Calculated properties

DFT-LDA gives Mo2Ni (P-3m1) a density of electronic states g(E) within roughly 0.2 eV on either side of the Fermi level of 1.049 states/eV per atom and an average vF of 3.814 10⁵ m/s.
DFT (PBEsol) gives Mo3P5TaW (P3m1, no. 156) (under biaxial strain of -2.4% in the (10-10) plane, other dimensions fixed) a density of electronic states g(E) within roughly 0.2 eV on either side of the Fermi level of 0.378 states/eV per atom, an E_strain of 33.92 meV per atom and an avg. in-plane stress (+ = tension) of -16.27 GPa.
WC gives Co2Ru2TaTi (Imm2, no. 44) a density of electronic states g(E) within roughly 0.2 eV on either side of the Fermi level of 1.197 states/eV per atom.
DFT (PBEsol) predicts that NiPt (R-3m, no. 166) (fixed PtCu cell) has a density of electronic states g(E) within roughly 0.2 eV on either side of the Fermi level of 1.531 states/eV per atom, an average vF of 3.236 10⁵ m/s, a degree of spin polarisation around EF of -65.92 %, a maximum spin magnetic moment on a single atom of 0.770 μ_B, an intraband plasma frequency ωp (isotropic average) of 6.855 eV and an in-plane Drude plasma frequency of 7.300 eV. Experimentally, unstrained Ni0.5Pt0.5 (alloy, Fm-3m) has an ordered moment of 0.28 μB (for Ni, magnetic diffuse neutron scattering).
DFT-LDA predicts that Ge2Pb3Si (P3m1, no. 156) (fixed Sn3Ge2Si cell) has a density of electronic states g(E) within roughly 0.2 eV on either side of the Fermi level of 0.058 states/eV per atom.
DFT (PBEsol) gives γ-TiCu (P4/nmm) a density of electronic states g(E) within roughly 0.2 eV on either side of the Fermi level of 0.616 states/eV per atom and an average vF of 3.643 10⁵ m/s.
TPSS gives AsInPt6 (P4/mmm, no. 123) (fixed Pt6InSb cell) a density of electronic states g(E) within roughly 0.2 eV on either side of the Fermi level of 0.705 states/eV per atom.
DFT-LDA predicts that C49 zirconium disilicide (-1% equibiaxial strain in (001)) has a density of electronic states g(E) within roughly 0.2 eV on either side of the Fermi level of 0.212 states/eV per atom.
PBE+D3(BJ) gives NbS2Se2W (P3m1, no. 156) (+1% equibiaxial strain in (0001)) a density of electronic states g(E) within roughly 0.2 eV on either side of the Fermi level of 0.474 states/eV per atom, an E_strain of 2.611 meV per atom and an avg. in-plane stress (+ = tension) of 2.317 GPa.
AM05 predicts that Co2FePt (Pmm2, no. 25) (+0.8% uniaxial strain parallel to [010]) has a density of electronic states g(E) within roughly 0.2 eV on either side of the Fermi level of 0.922 states/eV per atom, a degree of spin polarisation around EF of -55.97 % and a maximum spin magnetic moment on a single atom of 2.736 μ_B.
LDA (VWN) gives MoWZr (Imma, no. 74) a density of electronic states g(E) within roughly 0.2 eV on either side of the Fermi level of 0.509 states/eV per atom.
WC gives Ga4W (Immm, no. 71) a density of electronic states g(E) within roughly 0.2 eV on either side of the Fermi level of 0.371 states/eV per atom.
SCAN predicts that HfMoSi2 (Pmm2, no. 25) has a density of electronic states g(E) within roughly 0.2 eV on either side of the Fermi level of 0.414 states/eV per atom and an average vF of 5.959 10⁵ m/s.
rSCAN predicts that NiSc (Pm-3m) (on the lattice of NiTi) has a density of electronic states g(E) within roughly 0.2 eV on either side of the Fermi level of 0.544 states/eV per atom, an average vF of 6.958 10⁵ m/s and a maximum spin magnetic moment on a single atom of 0.000 μ_B.
GFN1-xTB (tight binding) predicts that silicon carbide (P-6m2, no. 187) has a density of electronic states g(E) within roughly 0.2 eV on either side of the Fermi level of 0.402 states/eV per atom, an average vF of 5.712 10⁵ m/s and an energy difference ΔE with respect to the wurtzite phase of 1331 meV per atom.
r2SCAN meta-GGA predicts that Sn2Si3Ge5 (R3m) (-4.5% uniaxial strain along [1-100]) has a density of electronic states g(E) within roughly 0.2 eV on either side of the Fermi level of 0.071 states/eV per atom.
SCAN gives PtSi (I-4m2, no. 119) a density of electronic states g(E) within roughly 0.2 eV on either side of the Fermi level of 0.416 states/eV per atom and an average vF of 8.170 10⁵ m/s.
WC+SOC gives WSnTe4 (P3m1) (at 4.5 GPa) (remark: doubtful: the result may have an error that comes from the set-up or the analysis) a density of electronic states g(E) within roughly 0.2 eV on either side of the Fermi level of 0.601 states/eV per atom.
DFT (PBEsol) gives MoW (Cmm2) (on the lattice of TaW) a density of electronic states g(E) within roughly 0.2 eV on either side of the Fermi level of 0.566 states/eV per atom.
DFT-LDA predicts that RbFeCl3 (P63/mmc) (+1% biaxial strain in the (0001) plane) has a density of electronic states g(E) within roughly 0.2 eV on either side of the Fermi level of 1.154 states/eV per atom, a degree of spin polarisation around EF of -100 % and a maximum spin magnetic moment on a single atom of 3.416 μ_B. As measured, unstrained RbFeCl3 (P63/mmc) has an ordered moment of 2 μB (for Fe, 1.6 K, neutron powder diffraction).
PBE+D3(BJ) gives B2 lithium auride (applied [001]–[110] shear of +4.5%) a density of electronic states g(E) within roughly 0.2 eV on either side of the Fermi level of 0.267 states/eV per atom, an E_strain of 4.911 meV per atom and a τ_shear of 2.416 GPa.
DFT (PBE) gives titanium arsenide (P63/mmc, no. 194) (applied [1-100]–[11-20] shear of +3%) a density of electronic states g(E) within roughly 0.2 eV on either side of the Fermi level of 0.432 states/eV per atom.
DFT (PBE) predicts that PdNiSi2 (P21/m) has a density of electronic states g(E) within roughly 0.2 eV on either side of the Fermi level of 0.333 states/eV per atom.
DFT-LDA predicts that AsBInN (P3m1, no. 156) has a density of electronic states g(E) within roughly 0.2 eV on either side of the Fermi level of 0.380 states/eV per atom.